Computed values

Ba$_4$Sr$_4$Ca$_5$(101) slab (I4/m, #87), 11.0 Å thick film / r²SCAN / specific surface energy: 0.44 J/m^2
Ag6InAl (R-3), neutral In-on-Al antisite, 32-atom cell, from the pure elements / TM (remark: doubtful: it includes the strain energy of another functional's geometry) / defect formation energy: -0.38 eV
Mg$_2$HgSe$_3$ (Cc, #9) / MS0 (remark: doubtful) / hole effective mass (harmonic mean over directions): 0.522 m_0
Ga7P2As2Sb3 (Cm), Ge substituting for Sb (site 1 of 3), 1 in 9 / PBEsol / substitution energy: 0.11 eV
Sc$_5$BiSb$_3$Te (Cm, #8) / MACE-MPA-0 (machine-learned potential) / average volume per atom: 26.0 Å3/atom
Cu$_2$GeTe$_3$ (Cc, #9) / BLYP / density of states N(E) averaged over approximately E$_F$ ± 0.4 eV: 0.256 states/eV per atom
AuCu$_3$Al$_2$(001) slab (I4$_1$/amd, #141), 17.2 Å thick film / HSE12s / calculated E$_g$: 0.00 eV
Sc2Pd3Sn2 (R3m), (11-20) surface, 9.1 Å film / HSE06 / density of states N(E) averaged over approximately E$_F$ ± 0.2 eV: 0.544 states/eV per atom
Cs2CaCl2I2 (I4/mmm), (100) surface, 8.1 Å film / r²SCAN / electron affinity χ: 1.14 eV
Hf$_2$ZrSnSe$_8$ (P2/m, #10), substitutional arsenic on the selenium site (As$_\text{Se}$) (site 3 of 4), 1 out of 16 / optB86b-vdW (remark: doubtful: it includes the strain energy of another functional's geometry) / substitution energy: 1.50 eV
wurtzite-stannite Ag$_2$HgSnS$_4$, substitutional indium on the tin site (In$_\text{Sn}$), 1 out of 4 / HSE06 / calculated largest energy gap near the Fermi level: 0.992 eV / calculated HOMO-LUMO energy gap ΔE$_{HL}$: 0.000 eV [expt.: undoped Ag2HgSnS4 (wurtzite-stannite, Pmn21): band gap 1.32 eV]
BSe (Fmm2, #42) / LDA / average volume per atom: 16.0 Å3/atom
Ta3VW2 (P4/mmm) / PBEsol+DMFT / largest persistent d-electron local moment in the paramagnet: 0.572 Bohr magnetons / largest equal-time local magnetic moment of any d shell: 1.942 Bohr magnetons / quasiparticle mass renormalisation: 1.201
BaSrAu$_4$Al$_2$Sn$_2$ (Imma, #74) / vdW-DF (remark: doubtful) / density of states N(E) averaged over approximately E$_F$ ± 0.4 eV: 0.433 states/eV per atom
SrNiO$_3$(001) slab (Pnma, #62), 8.0 Å thick film / MACE-MPA-0 (machine-learned potential) (remark: doubtful) / specific surface energy: 1.02 J/m^2
BaLa$_5$Sb$_6$ (C2/m, #12) / MACE-MPA-0 (machine-learned potential) / average volume per atom: 36.8 Å3/atom
HfS$_2$ (Fd$\bar{3}$m, #227), neutral interstitial oxygen (O$_\text{i}$), 24-atom supercell, S-rich conditions / WC (remark: doubtful: it includes the strain energy of another functional's geometry) / defect formation energy: -1.11 eV
Sc2ZrIr9 (P4/mmm) / r²SCAN / unit cell dimension a: 3.933 Å / unit-cell edge length c: 11.78 Å
PtSeTe (P$\bar{3}$m1, #164), neutral tellurium antisite on the selenium site (Te$_\text{Se}$) (site 1 of 2), 36 atoms/cell / HSE06+D3(BJ) / density of states N(E) averaged over approximately E$_F$ ± 0.4 eV: 0.277 states/eV per atom
ThNCl(100) slab (P4/nmm, #129), 12.1 Å thick film / r²SCAN / valence band maximum below the vacuum level: 4.70 eV
rock-salt ScN (Fm-3m), Nb substituting for Sc, 1 in 16 / HSE06 / calculated largest energy gap near the Fermi level: 0.659 eV / calculated HOMO-LUMO energy gap ΔE$_{HL}$: 0.000 eV [expt.: undoped ScN (rock salt, Fm-3m): band gap 1.2 eV (ARPES)]
ordered ZrIn$_{0.5}$Al$_{0.5}$ (P4/mmm, #123) / r2SCAN+D3(BJ) (remark: doubtful: the average over energy may be far from the value at the Fermi level itself, and can even change the other way) / density of states N(E) averaged over approximately E$_F$ ± 0.4 eV: 0.616 states/eV per atom
V$_7$Sn (I4/mmm, #139) / MACE-MPA-0 (machine-learned potential) / average volume per atom: 14.3 Å3/atom
ZrIrCoZn(110) slab (F$\bar{4}$3m, #216), 6.5 Å thick film / MS-PBEl / density of states N(E) averaged over approximately E$_F$ ± 0.2 eV: 0.877 states/eV per atom